HSE06 predicts that a substitutional Te impurity at the Se site (Te_Se) in Cd₄AsSe₂I [I4̄2m, #121] (1 in 8) has a theoretical largest energy gap near the Fermi level of 1.261 eV and a theoretical occupied-unoccupied gap of 1.261 eV. DD-RSH-CAM gives a substitutional Fe impurity at the Nb site (Fe_Nb) in ζ-diniobium pentoxide (1 in 8) a theoretical largest energy gap near the Fermi level of 1.820 eV, a theoretical occupied-unoccupied gap of 1.820 eV, a total spin moment m_s of the cell of 3 Bohr magnetons and a highest spin moment of any atom of 3.878 Bohr magnetons. In the lab, Nb2O5 (phase not stated) shows a band gap of 3.4 eV (n-type). HSE03 gives a substitutional Zn impurity at the Si site (Zn_Si) in zinc-blende SiGe [F4̄3m, #216] (1 in 27) a theoretical largest energy gap near the Fermi level of 0.491 eV and a highest spin moment of any atom of 0.132 Bohr magnetons. When Si0.5Ge0.5 (alloy, amorphous) is measured, the optical gap is 1.43 eV (film, hydrogenated a-Si,Ge:H, about 50 at.% Ge, magnetron sputtered, Tauc plot). HSE06 gives As substituting for Te in Cu2CdGeTe4 [I-42m] (1 in 16) a theoretical largest energy gap near the Fermi level of 0.502 eV and a theoretical occupied-unoccupied gap of 0.000 eV. HSE06 predicts that a substitutional Ir impurity at the Nb site (Ir_Nb) in ilmenite-type lithium metaniobate (1 in 8) has a theoretical largest energy gap near the Fermi level of 1.837 eV, a theoretical occupied-unoccupied gap of 1.619 eV, a total spin moment m_s of the cell of 2 Bohr magnetons and a highest spin moment of any atom of 1.020 Bohr magnetons. Experiment gives undoped LiNbO3 (R3c) an optical gap of 3.7 eV (single crystal). DD-RSH-CAM predicts that a neutral vacancy on the Y sublattice (V_Y) in YMnGeO₅ [P1̄, #2] (32-atom cell) (remark: doubtful) has a theoretical largest energy gap near the Fermi level of 2.292 eV. LMBJ gives beta-RbCO₂ a theoretical largest energy gap near the Fermi level of 5.102 eV and a theoretical occupied-unoccupied gap of 5.102 eV. HSE06 gives a neutral vacancy on the O sublattice (V_O) (3-fold site) in In₆ReO₁₂ [R3̄, #148] (38-atom cell) a theoretical largest energy gap near the Fermi level of 1.375 eV, a theoretical occupied-unoccupied gap of 0.989 eV, a total spin moment m_s of the cell of 4 Bohr magnetons and a highest spin moment of any atom of 2.609 Bohr magnetons. SCAN0 gives a neutral W-on-Zr antisite defect (W_Zr) in zirconium tungstate [Pmn2₁, #31] (44-atom cell) a theoretical largest energy gap near the Fermi level of 2.932 eV, a theoretical occupied-unoccupied gap of 2.556 eV, a total spin moment m_s of the cell of 2 Bohr magnetons and a highest spin moment of any atom of 1.452 Bohr magnetons. In experiments on undoped ZrW2O8 (P213), the band gap is 4.0 eV. HSE06 gives Cd3Tl2Sb3 [P-1] a theoretical largest energy gap near the Fermi level of 0.419 eV and a theoretical occupied-unoccupied gap of 0.419 eV. HSE06 predicts that a neutral vacancy on the S sublattice (V_S) (site 1 of 3) in Mg₂Zn₄S₃Se₃ [Cm, #8] (24-atom cell) has a theoretical largest energy gap near the Fermi level of 2.120 eV and a theoretical occupied-unoccupied gap of 2.120 eV. B3LYP predicts that a substitutional Bi impurity at the Se site (Bi_Se) (next to 1 Cd and 3 Zn) in CdZnSe₂ [C2, #5] (1 in 18) (remark: doubtful: a hybrid seldom loses a moment, so this one has probably kept a false state from its start) has a theoretical largest energy gap near the Fermi level of 0.629 eV, a theoretical occupied-unoccupied gap of 0.000 eV, a total spin moment m_s of the cell of 0.000 Bohr magnetons and a highest spin moment of any atom of 0.000 Bohr magnetons. Experimentally, undoped CdZnSe2 (alloy, F-43m) has a band gap of 2.1 eV (experimental value quoted from Adachi's 2009 compilation). r2SCAN+D3(BJ) gives mercury monoxide [P3₂21, #154] (remark: doubtful) a theoretical largest energy gap near the Fermi level of 1.636 eV and a theoretical occupied-unoccupied gap of 1.636 eV. In the lab, HgO (Pnma) shows a band gap of 2.2 eV. evGW0@r2SCAN predicts that Li3AlGa2O6 [C2/m] has a theoretical largest energy gap near the Fermi level of 7.489 eV and a theoretical occupied-unoccupied gap of 7.489 eV. HSE06 predicts that a neutral Te-on-Cd antisite (site 3 of 4) in Cd4Zn2S5Te [Cm] (24-atom cell) has a theoretical largest energy gap near the Fermi level of 1.174 eV and a theoretical occupied-unoccupied gap of 1.174 eV. HSE06 gives a substitutional As impurity at the S site (As_S) (next to 3 Ag, 2 Ba and 1 Bi) in Ba₂Ag₅BiS₆ [C2/m, #12] (5.56% As) a theoretical largest energy gap near the Fermi level of 1.697 eV and a theoretical occupied-unoccupied gap of 0.000 eV. HISS predicts that Pb₆SnSe₄Te₃ [Cm, #8] has a theoretical largest energy gap near the Fermi level of 0.688 eV and a theoretical occupied-unoccupied gap of 0.688 eV. evGW0@r2SCAN predicts that Zn₄SSe₃ [Cm, #8] has a theoretical largest energy gap near the Fermi level of 2.716 eV and a theoretical occupied-unoccupied gap of 2.716 eV. HSEsol gives triclinic niobium trisulphide a theoretical largest energy gap near the Fermi level of 1.052 eV and a theoretical occupied-unoccupied gap of 1.052 eV. Experimentally, NbS3 (P-1) has a band gap of 1.0 eV (photoconduction edge). r2SCAN+D4 predicts that a neutral vacancy on the Ga sublattice (V_Ga) (site 1 of 2) in Ga₂AlN₃ [Cc, #9] (36-atom cell) has a theoretical largest energy gap near the Fermi level of 1.778 eV and a theoretical occupied-unoccupied gap of 0.244 eV. In the lab, Ga2AlN3 (alloy, P63mc) shows a band gap of 4.09 eV (film, photoluminescence peak). HSE06 gives a neutral S-on-Te antisite (next to 2 Ge and 1 Sn) in Sn2Ge2STe3 [Pm] (32-atom cell) a theoretical largest energy gap near the Fermi level of 0.867 eV and a theoretical occupied-unoccupied gap of 0.867 eV. HSE06 predicts that a neutral vacancy on the O sublattice (V_O) (site 6 of 7) in rubidium hexatitanate [C2/m, #12] (42-atom cell) has a theoretical largest energy gap near the Fermi level of 2.730 eV and a theoretical occupied-unoccupied gap of 1.554 eV. HSE06 gives a neutral vacancy on the Sn sublattice (V_Sn) in Zn₂SnSiN₄ [I4̄, #82] (40-atom cell) a theoretical largest energy gap near the Fermi level of 1.790 eV, a theoretical occupied-unoccupied gap of 1.790 eV, a total spin moment m_s of the cell of 4 Bohr magnetons and a highest spin moment of any atom of 0.577 Bohr magnetons. HSE06 predicts that a neutral vacancy on the Cl sublattice (v_Cl) in CsCrVCl₆ [P312, #149] (27-atom cell) (remark: doubtful) has a theoretical largest energy gap near the Fermi level of 1.614 eV.